formula & space group & case & functional & remark & result & measured \\
\hline
K$_{2}$YSbSe$_{4}$ & P2/m & I$_{\mathrm{Se}}$ (next to 1 Sb and 2 Y), 1-in-16 replacement & HSE06 & doubtful: it includes the strain energy of another functional's geometry & substitution energy 1.24 eV & - \\
LiGaMn$_{2}$O$_{6}$ & R3 & N$_{\mathrm{O}}$ (site 1 of 2), x_N = 8.33% & PBEsol+DMFT & - & maximum long-time d-shell magnetic moment in the paramagnetic phase 2.956 μB; largest instantaneous d-shell moment m$_{inst}$ 3.160 μB & - \\
Ba$_{2}$AlTe$_{4}$ & P2$_{1}$/m & I$_{\mathrm{Te}}$ (site 1 of 3), 1-in-16 replacement & LDA & doubtful: it includes the strain energy of another functional's geometry & substitution energy -0.50 eV & - \\
BaSr$_{3}$Rh$_{2}$H$_{10}$ & Pmm2 & - & PET-OMat-S (machine-learned potential) & - & B$_{0}$ 38 GPa & - \\
La$_{6}$MoO$_{12}$ & R$\bar{3}$ & - & HSE06 & - & formation energy -3.27 eV atom⁻¹ & - \\
Ce2In & P63/mmc & (11-20) surface, 5.4 Å film & r²SCAN & doubtful & magnetization M 0.59 μ_B/atom & - \\
InAlPSb & Pmc2$_{1}$ & - & r²SCAN & - & computed max. energy gap near E$_{F}$ 0.843 eV; computed energy gap between occupied and unoccupied states 0.843 eV & - \\
(100)-oriented PdZn$_{3}$ surface & I4/mmm & thickness t = 7.5 Å & r²SCAN & - & surface energy γ 1.35 J m-2 & - \\
PbO$_{2}$ & Pnma & Au$_{\mathrm{Pb}}$, 1-in-8 replacement & LDA & doubtful: it includes the strain energy of another functional's geometry & substitution energy 3.78 eV & - \\
Ca$_{6}$Ge$_{2}$O & P2$_{1}$/c & S$_{\mathrm{O}}$, 1-in-4 replacement & HSE06 & - & computed max. energy gap near E$_{F}$ 0.537 eV; computed energy gap between occupied and unoccupied states 0.537 eV & - \\
(11$\bar{2}$0)-oriented ScAlN$_{2}$ surface & P3m1 & thickness t = 5.0 Å & HSE12 & - & E$_{vac}$ − E$_{CBM}$ 1.97 eV & - \\
ZrCoGe & P4/nmm & - & SevenNet-0 (machine-learned potential) & - & V/N 15.9 A^3/atom & - \\
Fr$_{2}$GeAs$_{2}$ & C2/c & - & DD-RSH-CAM & - & computed max. energy gap near E$_{F}$ 1.676 eV; computed energy gap between occupied and unoccupied states 1.676 eV & - \\
Sr$_{4}$NiPd$_{3}$Se$_{8}$ & C2/m & - & SevenNet-0 (machine-learned potential) & - & B$_{0}$ 35 GPa & - \\
Sb$_{6}$Se$_{4}$Te$_{5}$ & C2/m & free-standing 2D crystal, N = 2 layers & PBEsol+D3(BJ) & - & E$_{vac}$ − E$_{CBM}$ 4.76 eV & - \\
YbRu$_{2}$Si$_{2}$ & - & (100)-oriented film, approximately 8 Å thick, with Au on the outermost Ru sites & HSE06 & - & density of states within about 0.2 eV of the Fermi energy 0.439 states/eV per atom & - \\
V$_{2}$Ni$_{3}$PtSi$_{6}$ & Fmm2 & - & PBEsol & - & magnetization M 0.04 μ_B/atom & - \\
L12 Ni3Ge & Pm-3m & Pt substituting for Ge, 1 in 8 & LDA & doubtful: it includes the strain energy of another functional's geometry & substitution energy 1.71 eV & - \\
Ti2NbZn3 & P4/mmm & (110) surface, 4.0 Å film & HSE06 & - & computed electronic band gap 0.00 eV & - \\
K$_{2}$TaNbO$_{6}$ & Imm2 & Ba$_{\mathrm{K}}$, 1-in-8 replacement & HSE06 & - & computed max. energy gap near E$_{F}$ 3.221 eV; computed energy gap between occupied and unoccupied states 0.000 eV & undoped KTa0.5Nb0.5O3 (alloy): band gap 3.6 eV \\
Y2SnC & R-3m & - & r²SCAN & - & density of states within about 0.2 eV of the Fermi energy 0.276 states/eV per atom; average v$_{F}$ 6.657 10⁵ m/s & - \\
(001)-oriented HfPo surface & Fm$\bar{3}$m & thickness t = 5.9 Å & r²SCAN+SOC & - & work function φ 3.39 eV & - \\
Co & P6/mmm & (0001) surface, 10.4 Å film & TASK & - & work function φ 3.70 eV & Co (hcp, P63/mmc): work function 5.1 eV ((0001) face, 300 K, photoemission) \\
Hf$_{2}$ZrNb$_{2}$S$_{10}$ & P3m1 & Bi$_{\mathrm{Nb}}$ (site 1 of 2), 1-in-6 replacement & rVV10 & - & substitution energy 2.53 eV & - \\
(100)-oriented SrCaGe surface & P4/nmm & thickness t = 17.1 Å & HSE06 & - & computed electronic band gap 0.50 eV & - \\
(110)-oriented Zn$_{2}$OS surface & I$\bar{4}$2d & thickness t = 3.5 Å & HSE12 & doubtful: it includes the strain energy of another functional's geometry & surface energy γ 0.40 J m-2 & - \\
(010)-oriented Sn$_{5}$BiSe$_{6}$ surface & C2/m & thickness t = 12.4 Å & LDA & - & density of states within about 0.2 eV of the Fermi energy 0.322 states/eV per atom & - \\
CoC4N2H4Cl2 & Cmmm & sheet, 2 layers & r²SCAN & - & E$_{vac}$ − E$_{CBM}$ 4.39 eV & - \\
(010)-oriented Mg$_{2}$Zn$_{2}$S$_{3}$Te surface & Cm & thickness t = 4.0 Å & HSE12 & - & computed electronic band gap 4.36 eV & - \\
ZnHgGe$_{2}$P$_{3}$As & P1 & - & r²SCAN & - & V/N 21.8 A^3/atom & - \\
CsKMgPb & P2$_{1}$/m & Li$_{\mathrm{Mg}}$, 1-in-8 replacement & B1WC & doubtful & computed max. energy gap near E$_{F}$ 0.467 eV; computed energy gap between occupied and unoccupied states 0.467 eV & - \\
Ca$_{2}$MgCu$_{2}$ & P$\bar{3}$m1 & V$_{\mathrm{Cu}}^{0}$, 30-atom supercell & LDA & - & density of states within about 0.4 eV of the Fermi energy 0.668 states/eV per atom & - \\